Compound  Symmetry  Case  Method  Remark  Result  expt.
In4BP5  Cm  -  GFN1-xTB (tight binding)  -  lowest zone-center optical phonon frequency (negative if imaginary) -168.2 cm⁻¹  -
magnesium germanium nitride  R3m  -  PBE+D3  -  lowest zone-center optical phonon frequency (negative if imaginary) 133.8 cm⁻¹  -
BaNiCr3O8 (barium nickel chromium oxide)  R-3m  -  r2SCAN  -  maximum site-projected spin moment 2.310 μ_B  -
ordered Co2Hf0.5Zr0.5Si2  Cmmm  -  PBE  -  average DOS within approximately ±0.2 eV of the Fermi level 0.496 states/eV per atom  -
antimony oxysulfide  -  2D slab, uniaxial strain ε_yy = +4.8%, y in-plane and ⊥ shortest lattice vector  LDA  -  calculated VBM–CBM gap 1.9 eV  -
MnRuAs  P-62m  -  LAK  -  calculated VBM–CBM gap 0.0 eV  -
Sc2Ti2O7 (scandium titanium oxide)  C2/m  +1.5% biaxial (010) strain at constant perpendicular cell length  PBEsol  -  calculated lowest direct band-gap energy E_dir 3.801 eV  -
InGaO3 (indium gallium oxide)  R-3  +3.6% biaxial (0001) strain at constant perpendicular cell length  PBE  -  mean in-plane stress (negative in compression) 13.22 GPa  -
SnSi2CGe2  P3m1  (0001)-plane biaxial strain: -2%  PET-MAD-S 1.6+D3(BJ) (machine-learned potential)  -  cell volume per atom 19 Å^3/atom  -
Ga4AlN5  R-3m  -  PET-MAD-S 1.6 (machine-learned potential)  without LO-TO splitting  top zone-centre optical mode 709 cm⁻¹  -
CaCdCl4  -  sheet  PBEsol  without LO-TO splitting  top zone-centre optical mode 279 cm⁻¹  -
Ga2AlP2As  P3m1  -  GW (G0W0@PBE)  -  calculated VBM–CBM gap 1.9 eV  -
Cu3AsP2Cl2  Fmm2  -  PBE  -  mass per unit volume 4.003 g cm⁻³; mean nearest-neighbor separation 2.310 Å; a 6.669 Å; unit-cell parameter b 8.052 Å; lattice constant c 12.31 Å; mean bond length between the As site and its 2 nearest neighbours 2.290 Å  -
SiSn  P-3m1  -  LDA  -  C33 127.4 GPa; C44 23.67 GPa  -
IrNiGeSi  Pmn2_1  -  SevenNet-l3i5 (machine-learned potential)  -  lowest zone-center optical phonon frequency (negative if imaginary) 76.72 cm⁻¹  -
Al2CS  R3m  -  LDA  -  calculated lowest direct band-gap energy E_dir 1.760 eV  -
TiSi3O8  C2/m  -  r2SCAN  doubtful  m_e* 2.54 mₑ  -
LiO4I  -  2D slab  PBE0@PBE  -  calculated lowest direct band-gap energy E_dir 5.901 eV  -
B2 nickel monoaluminide  -  -  WC  -  cell volume per atom 12 Å^3/atom  volume 11.96 Å³/atom (diffraction)
intermetallic Au3Sn  Pm-3m  -  LDA  -  calculated VBM–CBM gap 0.0 eV  -
sodium tetrachloroindate  P3m1  -  PBE+D3(BJ)  doubtful  harmonic average of the effective mass of holes over crystal directions 2.901 mₑ  -
ZrTa2C3  P2/m  -  PET-OMAD-S (machine-learned potential)  -  configurational energy (P21/m ordering taken as zero) 15.81 meV atom⁻¹  -
cubic STO  Pm-3m  -  PBEsol  -  calculated lowest direct band-gap energy E_dir 2.124 eV  smallest direct gap 3.75 eV (perovskite, ellipsometry)
Al2Ni  P-3m1  -  PBEsol  -  basal-plane ρλ 9.607 10⁻¹⁶ Ω m²; out-of-plane (c-axis) ρλ product 8.805 10⁻¹⁶ Ω m²  -
Y3ScO6 (yttrium scandium oxide)  R-3  -  r2SCAN  -  mass per unit volume 4.787 g cm⁻³; mean nearest-neighbor separation 2.154 Å; a 9.451 Å; lattice constant c 10.97 Å; smallest separation between any scandium atom and another atom 2.108 Å  -
BaPbSn2O6 (barium lead tin oxide)  Pmm2  at 16 gigapascals  HSE06@PBE  -  calculated lowest direct band-gap energy E_dir 4.313 eV  -
NaGaSe2 (sodium gallium selenide)  P-6m2  -  revPBE+D3(BJ)  doubtful: the cell isn't fully relaxed  ΔE_f -0.2 eV atom⁻¹  -
W2MoGe3Si3  Cm  +1.5% uniaxial strain along [001]  PBEsol  -  longest W bond length in the first coordination shell 2.752 Å; strain averaged over the two transverse directions -0.220 %  -
stannic oxide  Fddd  -  r2SCAN+D3(BJ)  -  calculated VBM–CBM gap 2.6 eV  SnO2 (P42/mnm): band gap 3.6 eV (n-type)
ZnO  P63/mmc  -  PBE+D3(BJ)  -  calculated lowest direct band-gap energy E_dir 0.693 eV  ZnO (P63mc): band gap 3.2 eV (300 K)
B1 zirconium mononitride  -  -  LAK  -  C44 119.2 GPa; ν_H 0.253; polycrystalline P-wave velocity 7.967 km/s; speed of sound (shear waves, polycrystal) 4.583 km/s; Debye temperature Θ_D from the average sound velocity 655.3 K  C44 138 GPa (295 K, neutron scattering), Poisson's ratio 0.22 (sound velocity), Debye temperature 515 K (calorimetric)
ordered Ga0.75Al0.25P0.875As0.125  P3m1  -  PBEsol  -  ΔE_f -0.4 eV atom⁻¹  -